Calculated properties

PBE+D3 run on Ga4TeSeS2 (space group P3m1, #156) (remark: without LO-TO splitting) finished: top zone-centre optical mode = 321 cm-1
rigid-ion Morse (force field) run on lithium oxide (space group Pn-3m, #224) (remark: without LO-TO splitting) finished: top zone-centre optical mode = 966 cm-1 [experiment: Li2O (antifluorite, Fm-3m): highest zone-centre phonon = 520 cm⁻¹ (powder, Raman spectroscopy)]
SevenNet-0 (machine-learned potential) run on Li2TaNbSe6 (space group R3, #146) (remark: without LO-TO splitting) finished: top zone-centre optical mode = 220 cm-1
PBE+D3(BJ) run on 2H beta-gallium selenide, (0001) plane strained biaxially by -0.8% (remark: without LO-TO splitting) finished: top zone-centre optical mode = 305 cm-1 [experiment: unstrained GaSe (hexagonal layered (beta), P63/mmc): highest zone-centre phonon = 306.4 cm⁻¹ (single crystal, Raman scattering)]
MACE-MPA-0 (machine-learned potential) run on MoHfP2 (space group P-3m1, #164) (remark: without LO-TO splitting) finished: top zone-centre optical mode = 381 cm-1
PET-MAD-S 1.6 (machine-learned potential) run on Na2AuP (space group Cmcm), +1% uniaxial strain along [001] (remark: without LO-TO splitting) finished: top zone-centre optical mode = 343 cm-1
DFT (PBEsol) run on rhombohedral lanthanum oxyfluoride (remark: without LO-TO splitting) finished: top zone-centre optical mode = 454 cm-1
DFT (r2SCAN) run on magnesium bromide (space group P4_2/mnm, #136) (remark: without LO-TO splitting) finished: top zone-centre optical mode = 278 cm-1